Calculated properties

PBEsol predicts that AsLaRh2Si in #107 has a mean atomic volume of 17 Å³ per atom.
r²SCAN gives AlAs3In2 in #182 a mean atomic volume of 22 Å³ per atom.
rev-vdW-DF2 predicts that Ag2GaSrZn in #44 has a mean atomic volume of 22 Å³ per atom.
EAM (force field) gives Ta4W5 in #164 a mean atomic volume of 17 Å³ per atom.
HSEsol gives Ba3Mg3SbAs2H3 in R3 a mean atomic volume of 23 Å³ per atom.
PBEsol predicts that AlCoMn in #129 has a mean atomic volume of 11 Å³ per atom.
HSE06 gives MgCdSeS in I41md a mean atomic volume of 20 Å³ per atom.
MACE-MPA-0 (machine-learned potential) gives HfO2 in P42/nmc (+1.5% uniaxial strain along [001]) a mean atomic volume of 11 Å³ per atom. When unstrained HfO2 (P21/c) is measured, the volume is 11.53 Å³/atom (diffraction).
PBEsol gives Cr3Co4Zn in R-3m a mean atomic volume of 11 Å³ per atom.
PET-OMAD-S (machine-learned potential) gives NiAs-type PtSn in #194 ((11-20) in-plane biaxial strain of +0.8%) a mean atomic volume of 20 Å³ per atom. Experimentally, unstrained PtSn (P63/mmc) has a volume of 19.78 Å³/atom (diffraction).
r²SCAN gives Ca2LaNiSr in #123 ((100) in-plane biaxial strain of -1.5%) a mean atomic volume of 36 Å³ per atom.
MACE-MPA-0 (machine-learned potential) gives MgPb2Sn2Te5 in #44 a mean atomic volume of 33 Å³ per atom.
HSE06+D3(BJ) predicts that BiGeSeTe2 in #5 ((001) in-plane biaxial strain of +1%) has a mean atomic volume of 30 Å³ per atom.
vdW-DF3-opt1 gives Al2IrPt2 in #164 (at a pressure of 5 GPa) a mean atomic volume of 15 Å³ per atom.
Tersoff (force field) gives Si5C in Imm2 (at 3 GPa) (remark: doubtful: it relaxed to a cell whose proportions differ from the given one's by over 8%) a mean atomic volume of 16 Å³ per atom.
HSE06 predicts that CuHfN2 in #156 has a mean atomic volume of 12 Å³ per atom.
rVV10 gives Ga4TeSeS2 in Cm (+2% biaxial strain in the (100) plane) a mean atomic volume of 27 Å³ per atom.
r²SCAN+rVV10 predicts that PdSn2 in #225 has a mean atomic volume of 22 Å³ per atom. In experiments on PdSn2 (I41/acd), the volume is 21.37 Å³/atom (diffraction).
LDA gives ordered PdAl0.5Ga0.5 in #123 a mean atomic volume of 14 Å³ per atom.
optB86b-vdW gives HfRh2Zn in Pmmm a mean atomic volume of 15 Å³ per atom.
optB88-vdW gives CdO in F-43m (at 3 GPa) a mean atomic volume of 16 Å³ per atom. Experiment gives CdO (Fm-3m) at ambient pressure a volume of 12.94 Å³/atom (diffraction).
PET-OMat-S (machine-learned potential) predicts that Ca2CoNPt in #123 has a mean atomic volume of 18 Å³ per atom.
SevenNet-0 (machine-learned potential) gives Br4Ca2Cl2KNa in #38 a mean atomic volume of 30 Å³ per atom.
PBEsol predicts that B2TiW2 in #127 has a mean atomic volume of 11 Å³ per atom.
MS0 gives HgMg3SeTe3 in Amm2 a mean atomic volume of 32 Å³ per atom.
PET-MAD-S 1.6 (machine-learned potential) gives BMoW in #63 a mean atomic volume of 12 Å³ per atom.
MACE-MPA-0 (machine-learned potential) gives 15R-SiC in R3m (+0.8% biaxial strain in the (11-20) plane) a mean atomic volume of 11 Å³ per atom. Experiment gives unstrained SiC (P3m1) a volume of 10.34 Å³/atom (diffraction).
TM predicts that AlB4N5 in I-4 has a mean atomic volume of 7 Å³ per atom.
LDA predicts that As3BiIn4 in #215 has a mean atomic volume of 29 Å³ per atom.
HSEsol predicts that Ge3MoSiW in #8 (uniaxial strain ε = +1% along [100]) has a mean atomic volume of 14 Å³ per atom.
PBEsol gives brownmillerite In2O5Sr2 in #46 (uniaxial strain ε = +0.8% along [100]) a mean atomic volume of 15 Å³ per atom. Experiment gives unstrained In2O5Sr2 (Ima2) a volume of 15.46 Å³/atom (diffraction).
rMS-RPBEl gives LuRu2 in #227 a mean atomic volume of 17 Å³ per atom.